DFT results

formula  symmetry  system  experimental value  method  remark  result
TaW5Mo4  P4/mmm, No. 123  -  -  EAM (force field)  -  lowest zone-center optical phonon frequency (negative if imaginary) 57.56 cm⁻¹
Sc2PAs  R-3m, No. 166  neutral phosphorus-site vacancy, vs. pure elements, 28 atoms/cell  -  TM  doubtful: it includes the strain energy of another functional's geometry  E_f 3.3 eV
Ti2NbPd9  P4/mmm, No. 123  neutral palladium-site vacancy (site 4 of 4), 48-atom simulation cell  -  PBEsol  -  N(E) within ~0.4 eV of EF 1.059 states/eV per atom
BeCdHg6Se8  P-42m, No. 111  neutral hydrogen at an interstitial site, 32-atom simulation cell  -  r2SCAN  -  calculated energy gap between occupied and unoccupied states 0.000 eV
Y8ZnAl2  P-1, No. 2  strontium substitutional on yttrium (next to 2 Al, 10 Y and 1 Zn), on 1 of 24 sublattice sites  -  r2SCAN  -  N(E) within ~0.4 eV of EF 0.960 states/eV per atom
WMoRu3Co3  P-6m2, No. 187  iron substitutional on ruthenium, on 1 of 9 sublattice sites  -  r2SCAN  -  N(E) within ~0.4 eV of EF 0.838 states/eV per atom
Mg6Zn2Se5STe2  Fmm2, No. 42  -  -  LMBJ  -  electron effective mass m* 0.26 m₀
La2Rh4InSn3  P-4m2, No. 115  neutral indium-on-tin antisite (4-fold site), 30-atom simulation cell  -  HSE12  -  N(E) within ~0.4 eV of EF 0.512 states/eV per atom
Hf2SnS4Se2  Cm  sheet, 1 layer  -  HSE06+D3  -  calculated E_gap 1.5 eV
NiCuC4N4  -  neutral carbon-site vacancy in a sheet, 20-atom simulation cell  -  HSE06  -  calculated energy gap between occupied and unoccupied states 1.966 eV; total magnetization of the cell 2 Bohr magnetons; maximum site-projected spin moment 0.719 Bohr magnetons
MnC2O6  R-3  -  -  r2SCAN  -  calculated E_gap 2.3 eV
carlfriesite (CaTe3O8)  -  phosphorus substitutional on oxygen (site 2 of 4), on 1 of 16 sublattice sites  -  r²SCAN+D3(BJ)-ATM  -  ΔE_sub 4.4 eV
SnGe4Si  Cm, No. 8  -  -  SevenNet-l3i5 (machine-learned potential)  -  ΘD (elastic) 262.0 K
V2NiCu(110) slab  P4/mmm, No. 123  film 5.3 angstroms in thickness  -  HSE06  -  N(E) within ~0.2 eV of EF 0.633 states/eV per atom
CmCl3  P63/m  (0001) surface, 6.2 Å film  -  PBEsol+U  -  maximum site-projected spin moment 6.814 Bohr magnetons
IrO2  Pa-3  F substituting for O, 1 in 16  -  r2SCAN  -  ΔE_sub 0.0 eV
PtCuAl(11-20) slab  P-3m1, No. 164  film 8.5 angstroms in thickness  -  vdW-DF2  doubtful: it includes the strain energy of another functional's geometry  γ_surf 0.8 J/m2
Si2C3  Cm  neutral C vacancy (site 3 of 6), 50-atom cell, Si-rich  -  vdW-DF3-opt1  -  E_f 3.7 eV
V2CdBr6  -  neutral bromine-site vacancy (next to 3 V) in a sheet, 27-atom simulation cell  -  r2SCAN  not the ground state  out-of-plane distance between the outermost atoms 3.117 Å; average outward movement of the atoms coordinating the defect site -0.006 Å; maximum host-atom displacement Δr_max 0.092 Å
Mg4Pd2Sn5  P2/m  neutral Mg interstitial, 33-atom cell  -  PBEsol  -  N(E) within ~0.4 eV of EF 0.405 states/eV per atom
gallium(II) selenide  C2/m, No. 12  two-dimensional structure, 1L  GaSe (trilayer, P-6m2): band gap 2.3 eV (few layers, film, 3 layers, scanning tunnelling spectroscopy)  PBEsol+D3(BJ)  -  calculated E_gap 2.1 eV
MgMnBi2S4Cl2(010) slab  C2/m, No. 12  film 5.7 angstroms in thickness  -  r2SCAN  not the ground state  γ_surf 0.6 J/m2
LaYMn4Si4  P4/mmm, No. 123  zinc substitutional on manganese, on 1 of 12 sublattice sites  -  HSE06  -  ΔE_sub 0.2 eV
Co6Al5CdSi3  P31m  far pair  -  PBEsol  -  N(E) within ~0.4 eV of EF 0.622 states/eV per atom
Fe2HfF8  I-42m, No. 121  -  -  HSE06  -  total magnetic moment per atom 0.7 μB/atom
HgSb2  I4_1/amd, No. 141  -  -  rMS-RPBEl  doubtful  N(E) within ~0.2 eV of EF 0.394 states/eV per atom
Sc8Co6GaGe  I4/mmm, No. 139  -  -  PBEsol  -  ΔHf -0.4 eV atom⁻¹
CsScMnBr6  P312, No. 149  chlorine substitutional on bromine, 5.56% Cl doping  -  PBEsol+SOC  -  total magnetization of the cell 14.99 Bohr magnetons; maximum site-projected spin moment 4.414 Bohr magnetons; largest absolute orbital contribution to an atom's magnetic moment 0.012 Bohr magnetons
PdTl2F6  Fm-3m  -  -  HSE06  -  unit-cell edge length a 8.793 Å; volumetric mass density 6.148 g/cm³; mean NN distance 2.174 Å; closest atom–atom distance 1.903 Å
Au6Ag2Zn3  C2/m, No. 12  -  -  r²SCAN+SOC  doubtful: it includes the strain energy of another functional's geometry  ΔHf -0.1 eV atom⁻¹
Hf2ZrTiPt4S16  C2/m, No. 12  -  -  rev-vdW-DF2  -  ΔHf -1.0 eV atom⁻¹
Ga3AlBAs5  Cm, No. 8  silicon substitutional on gallium (site 2 of 3), on 1 of 15 sublattice sites  -  r2SCAN  -  calculated widest band gap in the vicinity of the Fermi level 0.946 eV; calculated energy gap between occupied and unoccupied states 0.000 eV